First-principles data

(0 0 1)-oriented orthorhombic Al2GaPAs2 surface (Immm, No. 71), slab thickness = 17.0 Å
functional: r²SCAN
work function: 4.76 eV

(1 0 0)-oriented tetragonal Cu8Se surface (I4/mmm, No. 139), slab thickness = 15.6 Å
functional: optPBE-vdW
remark: doubtful: the cells may differ in a second way, such as a distortion that only some of them made, so their differences needn't come from the stated change
work function: 5.12 eV

(10-10)-oriented rhombohedral Au3Sc4Ge surface (R-3m, No. 166), slab thickness = 4.1 Å
functional: r2SCAN+SOC
work function: 3.42 eV

Ca2Cu2Ga, (100) film, about 8 Å thick
functional: GAM
work function: 3.04 eV

(1 0 1)-oriented tetragonal Au3Hf2 surface (P4/nmm, No. 129), slab thickness = 10.2 Å
functional: LDA
work function: 4.17 eV

monoclinic Mo2NbTa2S10 (Cm, No. 8), free-standing 2D crystal, 1 monolayer
functional: r2SCAN+D3(BJ)
work function: 6.04 eV

(1 1 0)-oriented orthorhombic In4ZnBa surface (Cmcm, No. 63), slab thickness = 4.5 Å
functional: LDA
work function: 3.10 eV

(1 0 1)-oriented tetragonal Sn3La6O2 surface (I4/mmm, No. 139), slab thickness = 4.8 Å
functional: HSE06
work function: 2.32 eV

(1 1 0)-oriented tetragonal NiCo2Fe2 surface (I4mm, No. 107), slab thickness = 6.9 Å
functional: r2SCAN+rVV10
work function: 4.49 eV

(11-20)-oriented Y2C electride surface, slab thickness = 7.1 Å
functional: HSE06
work function: 2.79 eV
measured: Y2C (R-3m): work function 2.9 eV (polycrystal, photoelectron spectroscopy)

(1 1 0)-oriented orthorhombic Ni5PdFe4 surface (Pmmm, No. 47), slab thickness = 8.2 Å
functional: PBEsol
work function: 5.03 eV

(1 0 0)-oriented tetragonal CoRh2Mo surface (I4/mmm, No. 139), slab thickness = 3.8 Å
functional: r2SCAN+rVV10
work function: 4.85 eV

(1 1 0)-oriented tetragonal Zn4Zr5Sc surface (P4/mmm, No. 123), slab thickness = 4.6 Å
functional: r²SCAN
work function: 3.70 eV

(0 0 1)-oriented monoclinic Al2Zn2Au5 surface (C2/m, No. 12), slab thickness = 10.4 Å
functional: r2SCAN+SOC
work function: 4.56 eV

Rh5Nb, (100) surface slab, approx. thickness 8 Å, Mo instead of the outermost Nb
functional: rMS-RPBEl
work function: 4.73 eV

(0 1 0)-oriented monoclinic Mo3Ti surface (P2_1/m, No. 11), slab thickness = 8.8 Å
functional: LDA
work function: 4.37 eV

(1 1 0)-oriented cubic RhSm surface (Pm-3m, No. 221), slab thickness = 4.8 Å
functional: PBEsol+SOC
work function: 2.94 eV

(0 1 0)-oriented orthorhombic Ga5NiPdSr surface (Imm2, No. 44), slab thickness = 10.7 Å
functional: LDA
work function: 3.91 eV

(11-20)-oriented rhombohedral ZnAgMgSr surface (R3m, No. 160), slab thickness = 4.7 Å
functional: BEEF-vdW
work function: 3.27 eV

(1 0 0)-oriented tetragonal FeCuSb surface (P4/nmm, No. 129), slab thickness = 9.6 Å
functional: r²SCAN
work function: 4.44 eV

(1 1 0)-oriented tetragonal CoRu3WSi5 surface (P4mm, No. 99), slab thickness = 4.1 Å
functional: r²SCAN
work function: 4.84 eV

MoCr (Fd-3m), (311) surface, 7.2 Å film
functional: PBEsol
work function: 4.09 eV

(0 0 1)-oriented triclinic Ni6Ir2Mn surface (P-1, No. 2), slab thickness = 16.2 Å
functional: r2SCAN+rVV10
remark: not the ground state
work function: 4.48 eV

CaZrP (P4/nmm), (100) surface, 14.4 Å film
functional: LDA
work function: 3.54 eV

SrInN (P4/nmm), (100) surface, 7.7 Å film
functional: r2SCAN+D3(BJ)-ATM
remark: doubtful
work function: 3.08 eV

Pt4Rh4Ru, (100) surface slab, film thickness ~8 Å, plane indexed on the ordered lattice, Pd replacing the outermost Pt atoms
functional: vdW-DF3-opt1
work function: 4.92 eV

CuAuYSi2, (100) surface slab, approx. thickness 10 Å, Cd instead of the outermost Au
functional: vdW-DF3-opt2
work function: 4.58 eV

(1 0 0)-oriented tetragonal PtIrCaSi2 surface (P4/nmm, No. 129), slab thickness = 6.1 Å
functional: MVS
work function: 3.97 eV

(10-10)-oriented hexagonal SnCdYb surface (P-62m, No. 189), slab thickness = 6.5 Å
functional: PBEsol
work function: 3.46 eV

(1 0 1)-oriented tetragonal In4Pd surface (P4/nbm, No. 125), slab thickness = 6.4 Å
functional: PBEsol
work function: 4.17 eV

(0 0 1)-oriented monoclinic RuAsTe surface (P2_1/c, No. 14), slab thickness = 11.7 Å
functional: LDA
remark: doubtful
work function: 4.87 eV

trigonal PdPtTe3S (P3m1, No. 156), free-standing 2D crystal, 1 monolayer
functional: r2SCAN+D3(BJ)
remark: doubtful
work function: 4.31 eV